Simulation summary

[PBEsol] BiCs2SbO4 (C2): heat of formation = -1.5 eV/atom
[PET-OMat-S (machine-learned potential)] SnGe5S6 (P2/m): atomic volume = 21 Å3/atom
[HSE06] SnSrBaO4 (Cmcm): calculated lowest direct bandgap = 4.470 eV
[PBEsol] HfCrPt6 (P4/mmm): average DOS within approximately ±0.2 eV of the Fermi level = 0.981 states/eV per atom, spin polarisation near the Fermi level = 56.03 %, maximum site-projected spin moment = 2.914 μ_B, magnetocrystalline anisotropy energy (MAE, easy axis positive) = 0.072 meV atom⁻¹, K_MCA (> 0 for an easy axis) = 0.763 MJ/m³, local orbital moment on the most magnetic species = 0.141 μ_B
[PBEsol] Ir4Zr4Si3Ge (Pm): atomic volume = 16 Å3/atom
[PET-OMat-S (machine-learned potential)] Ta2MoCo8Ni (P3m1): bulk modulus K = 198 GPa
[r²SCAN] RuLa2LiO6 (C2/m), (001) in-plane biaxial strain of -3.6%: calculated electronic band gap = 0.8 eV
[AM05] Pt3BaB (P4mm): atomic volume = 17 Å3/atom
[PET-OMat-S (machine-learned potential)] HgSn4Se5 (I4/m): heat of formation = -0.4 eV/atom
[r²SCAN] PbTe2 (I4/mcm): heat of formation = -0.3 eV/atom
[WC] hexagonal niobium diboride: atomic volume = 9 Å3/atom
[PBEsol+DMFT] rutile VO2 (P42/mnm): largest persistent d-electron local moment in the paramagnet = 0.659 μ_B, instantaneous d-shell moment (maximum over sites) = 1.573 μ_B, quasiparticle mass enhancement = 2.038
[PET-OMAD-S (machine-learned potential)] layered double perovskite Bi2CdCs4Cl12: heat of formation = -1.5 eV/atom
[PBEsol] In3CuLu4 (P4/mmm): average DOS within approximately ±0.2 eV of the Fermi level = 0.692 states/eV per atom
[HSE06+D3] hcp argon (P63/mmc), at 2 GPa: calculated electronic band gap = 10.6 eV [measured: Ar (fcc, Fm-3m) at ambient pressure: band gap 14.15 eV]
[vdW-DF3-opt1] GaNiAuTi (F-43m) (remark: doubtful: the cell is unstable against strain in DFT): elastic constant C11 = 153.7 GPa, elastic constant C12 = 169.6 GPa, elastic constant C44 = 48.62 GPa
[PBEsol] manganese fluorotitanate (P-1) (remark: doubtful): atomic volume = 15 Å3/atom
[PBEsol] PtCo7 (Fm-3m): magnetic moment per atom = 1.5 μB/atom
[r²SCAN+D3(BJ)] C16H4Cl4As4 (P-1), at 1.5 GPa (remark: doubtful: it relaxed to a cell whose proportions differ from the given one's by over 8%): atomic volume = 14 Å3/atom
[PBEsol] YNi3B2 (P6/mmm) (remark: without LO-TO splitting): ω_max(Γ) = 558 cm^-1
[PBEsol] HgPb2Sn2Te5 (Cm): average DOS within approximately ±0.2 eV of the Fermi level = 0.231 states/eV per atom
[PBEsol] Al2Co3Cu (P4/mmm): average DOS within approximately ±0.2 eV of the Fermi level = 0.917 states/eV per atom, spin polarisation near the Fermi level = -60.56 %, Hill shear modulus = 105.7 GPa, Young's modulus (Voigt–Reuss–Hill average) = 268.4 GPa, elastic constant C11 = 273.8 GPa, elastic constant C12 = 152.8 GPa
[PET-MAD-S 1.6 (machine-learned potential)] YInPo2 (R-3m): bulk modulus K = 32 GPa
[SOGGA11] GaW2C (R3m): average DOS within approximately ±0.2 eV of the Fermi level = 0.629 states/eV per atom, mean Fermi velocity ⟨vF⟩ = 4.663 10⁵ m/s
[HSE06+D3] RnF3 (P21/c): atomic volume = 20 Å3/atom
[LDA] ZnCdSSe (R3m): heat of formation = -0.7 eV/atom
[r²SCAN] C5H8BrIN2OS (P-1) (remark: doubtful: it includes the strain energy of another functional's geometry): heat of formation = -0.3 eV/atom
[rVV10] CoZnTe2 (P-4m2): heat of formation = 0.0 eV/atom
[HSE06] Na2KP (R3m): calculated density = 1.590 g cm⁻³, mean nearest-neighbour distance = 2.972 Å, cell parameter a = 4.934 Å, cell parameter along the c axis = 17.24 Å, average nearest-neighbor distance at the 11-coordinate K site = 3.644 Å
[HSE06] TaLaN2O (Fmmm): calculated electronic band gap = 1.6 eV [measured: TaLaN2O (C2/m): band gap 1.99 eV (powder, diffuse reflectance)]
[r²SCAN] RbGeO (I4/mmm): atomic volume = 27 Å3/atom
[SevenNet-l3i5 (machine-learned potential)] Cu2Mg2CsAs3 (Pmmm): bulk modulus K = 31 GPa